Simulation summary

HSE06 gives Ca7NbSi2N9 in P-1 a calculated min. direct gap of 2.46 eV.
HSE06 gives Hf4 Nd1 O14 Sc3 in R$\bar{3}$m, #166 (remark: 4f levels left out) a calculated min. direct gap of 4.15 eV.
r²SCAN+rVV10 gives AgHg2AlTe4 in I-42m a calculated min. direct gap of 0.53 eV.
HSE06 gives In4SeS5 in P3m1 a calculated min. direct gap of 1.25 eV and a calculated band gap including spin-orbit coupling of 1.10 eV.
As measured, HgIn2S4 (Fd-3m) has a smallest direct gap of 1.75 eV (optical reflection) and a band gap of 1.67 eV (10 K, optical transmission). HSE06 gives HgIn$_{2}$S$_{4}$ thiospinel a calculated min. direct gap of 1.78 eV and a calculated band gap including spin-orbit coupling of 1.49 eV.
HSE06 gives Ge4TeS3 in Pmn21 a calculated min. direct gap of 1.14 eV and a calculated band gap including spin-orbit coupling of 0.92 eV.
HSE06 gives GdOF in R-3m a calculated min. direct gap of 6.38 eV.
HSE06 predicts that O7 Sb3 Ta1 in P2$_{1}$, #4 has a calculated min. direct gap of 4.07 eV.
HSE06 gives In2 S2 Se1 in I4$_{1}$md, #109 a calculated min. direct gap of 2.71 eV, a calculated band gap including spin-orbit coupling of 2.65 eV, a ρ of 3.90 g/cm3 and an energy relative to competing phases of 17 meV atom⁻¹.
Experimentally, Cu2 Se4 Si1 Zn1 (wurtz-stannite, Pmn21) has a smallest direct gap of 2.35 eV (300 K) and a band gap of 2.2 eV (300 K, indirect). HSE06 predicts that Cu2 Se4 Si1 Zn1 in I$\bar{4}$, #82 has a calculated min. direct gap of 1.98 eV and a calculated band gap including spin-orbit coupling of 1.91 eV.
HSE06 gives Ba2Sc2O5 in Ima2 a calculated min. direct gap of 4.18 eV.
HSE06 gives Ca1 Ga2 O4 in Pna2$_{1}$, #33 a calculated min. direct gap of 4.87 eV.
HSE06 gives Ba2Hf3O8 in C2/m a calculated min. direct gap of 5.77 eV and a calculated band gap including spin-orbit coupling of 5.70 eV.
r²SCAN+rVV10 gives LiCu2PSe4 in I-42m a calculated min. direct gap of 1.12 eV.
r²SCAN predicts that Ge1 Hg2 P4 Si1 in I$\bar{4}$, #82 has a calculated min. direct gap of 0.98 eV.
HSE06 gives Sr2Ru3O8 in C2/m a calculated min. direct gap of 1.94 eV.